DFT results

compound	space group	case	theory	remark	result	measured
hexagonal Ti	P6/mmm, no. 191	-	DFT (r2SCAN)	-	average volume per atom 17.0 Å3/atom	Ti (P63/mmc): volume = 17.66 Å³/atom (diffraction)
orthorhombic InTe	Pnnm, no. 58	-	DFT (PBEsol)	-	ρ_calc 6.713 g/cm3; mean nearest-neighbour distance 2.861 angstrom; lattice parameter along the a axis 4.612 angstrom; lattice parameter b 11.74 angstrom; c-axis length 4.429 angstrom; average distance from the Te site to its 3 nearest neighbors 2.914 angstrom	InTe (I4/mcm): density = 6.29 g/cm³ (298 K)
monoclinic Ti8CN3	P2/m, no. 10	+4.5% uniaxial strain along [010], other dimensions held	PET-MAD-S 1.6 (machine-learned potential)	-	strain energy 28.28 meV atom⁻¹; uniaxial stress (tension positive) 15.35 GPa	-
cubic MgNi2Ge	Fm-3m, no. 225	-	DFT (PBEsol)	without LO-TO splitting	top zone-centre optical mode 331 cm-1	-
ReMoTe4	-	2D sheet	DFT (PBE)	-	work function φ 4.36 eV	-
Sc3AlO6	R3	-	DFT (PBEsol)	-	ρ_calc 4.002 g/cm3; mean nearest-neighbour distance 1.972 angstrom; lattice parameter along the a axis 5.185 angstrom; c-axis length 13.78 angstrom; average distance from the Sc site to its 6 nearest neighbors 2.115 angstrom	-
trigonal MoW2NbS8	P3m1, no. 156	-0.5% biaxial strain in the (0001) plane	rev-vdW-DF2	-	average DOS within approximately ±0.4 eV of the Fermi level 0.206 states/eV per atom; strain energy 0.885 meV atom⁻¹; ⟨σ_∥⟩ (tension positive) -1.371 GPa	-
tetragonal WMgSr2O6	I4/m, no. 87	-	DFT (PBE)	-	formation energy from the elements -2.77 eV/atom	-
tetragonal TaAs	I41md, no. 109	+3% biaxial strain in the (110) plane	DFT (PBEsol)	-	average volume per atom 17.9 Å3/atom	-
monoclinic ordered Bi2Ga0.5Al0.5Sb3	Pm, no. 6	-	DFT (r2SCAN)	-	average volume per atom 32.3 Å3/atom	-
tetragonal ScAuCs2I6	P4/mmm, no. 123	-	PET-OMat-S (machine-learned potential)	-	average volume per atom 44.9 Å3/atom	-
trigonal WSSe	P-3m1, no. 164	-1.5% biaxial strain in the (0001) plane	PBE+D3(BJ)	-	ε_s 12.5	-
monoclinic NiCo3Ge2	Pm, no. 6	+1.5% shear strain between [100] and [010]	MACE-MPA-0 (machine-learned potential)	-	strain energy 0.668 meV atom⁻¹; shear stress 1.226 GPa	-
Ti2N2O	Cc	-	DFT (PBEsol)	-	conduction-band effective mass 1.30 m_e	-
trigonal ordered GaTe0.5Se0.5	P3m1, no. 156	at 4 GPa	PBE+D3(BJ)	-	lattice parameter along the a axis 3.840 angstrom; c-axis length 30.86 angstrom; ρ_calc 5.832 g/cm3; mean nearest-neighbour distance 2.473 angstrom; distance from gallium to the closest atom in its first coordination shell 2.393 angstrom; largest Ga–ligand distance in the first coordination shell 2.603 angstrom	-
monoclinic AlGaO3	-	-	PBE0@PBE	-	theoretical VBM–CBM gap 5.50 eV	AlGaO3 (alloy, R-3c): band gap = 6.45 eV (film, XPS energy-loss onset)
orthorhombic GaSBr	Pmmn, no. 59	-	rev-vdW-DF2	doubtful	hole effective mass (harmonic mean over directions) 0.683 m_e	-
rhombohedral GaIn2BiSe6	R3, no. 146	-	DFT (PBEsol)	-	conduction-band effective mass 0.22 m_e	-
orthorhombic NiPt2Co	Cmmm, no. 65	-	DFT (PBEsol)	doubtful: it includes the strain energy of another functional's geometry	formation energy from the elements -0.06 eV/atom	-
tetragonal NbBiBa2O6	P4/mmm, no. 123	-	DFT (PBEsol)	-	formation energy from the elements -2.41 eV/atom	-
cubic Ni2CoSi	Fm-3m, no. 225	-	SevenNet-l3i5 (machine-learned potential)	-	c11 168.4 GPa; c12 172.5 GPa; c44 96.56 GPa	-
cubic ordered Mg0.75Zn0.25Se	Pm-3m, no. 221	-	DFT-LDA	doubtful	average DOS within approximately ±0.2 eV of the Fermi level 0.069 states/eV per atom	-
monoclinic GaInSc4N6	C2/m, no. 12	-1.5% biaxial strain in the (001) plane	DFT (PBE)	-	lattice parameter along the a axis 16.18 angstrom; lattice parameter b 3.162 angstrom; c-axis length 5.613 angstrom; ρ_calc 5.478 g/cm3; mean nearest-neighbour distance 2.195 angstrom; distance from nitrogen to the closest atom in its first coordination shell 2.167 angstrom	-
trigonal ordered TlGaS0.75Se1.25	P3m1, no. 156	-2% biaxial strain in the (0001) plane	DFT-LDA	-	average volume per atom 24.5 Å3/atom	-
SnPb3C2Ge2	P3m1	-	DFT (PBE)	-	theoretical VBM–CBM gap 0.00 eV	-
TiVCo2Si2	Pmn21	+1.5% biaxial strain in the (001) plane	DFT (PBEsol)	-	theoretical VBM–CBM gap 0.00 eV	-
MgSnN2	P3m1	-	PET-OMat-S (machine-learned potential)	without LO-TO splitting	top zone-centre optical mode 630 cm-1	-
hexagonal Ca2H3NO6	P-62m, no. 189	-	DFT (r2SCAN)	-	average volume per atom 9.6 Å3/atom	-
La5YO9	R3	+2.4% biaxial strain in the (0001) plane	SevenNet-0 (machine-learned potential)	-	strain energy 11.02 meV atom⁻¹; ⟨σ_∥⟩ (tension positive) 4.402 GPa	-
NaLaZn2Cd2P4	Pm	-	CHGNet 0.3.0 (machine-learned potential)	-	average volume per atom 21.8 Å3/atom	-
monoclinic ordered MgSn0.5Ge0.5N2	Pc, no. 7	+1.5% biaxial strain in the (100) plane, other dimensions held	DFT (PBE)	-	conduction-band effective mass 0.18 m_e	-
tetragonal SnHfO4	I-4, no. 82	-	DFT (PBE)	-	conduction-band effective mass 1.02 m_e	-